Benchmark for Cu(OH)Cl (P21/c)

Volume: calculated: r²SCAN+U+rVV10 12.56 Å³/atom; r²SCAN+rVV10 12.52 Å³/atom; DFT (r2SCAN) 12.84 Å³/atom | lab: 12.85 Å³/atom (diffraction)
Band gap: calculated: hybrid DFT (HSE06) 3.31 eV; r²SCAN+U+rVV10 1.80 eV; r²SCAN+rVV10 0.93 eV; DFT (r2SCAN) 0.93 eV | lab: 2.4 eV (optical gap, roughly, taking the absorption edge as indirect, at room temperature, by optical absorption, on a powder)
Bulk modulus: calculated: r²SCAN+rVV10 51.5 GPa | lab: 49.2 GPa (monoclinic Phase-I, powder, 300 K, high-pressure synchrotron XRD)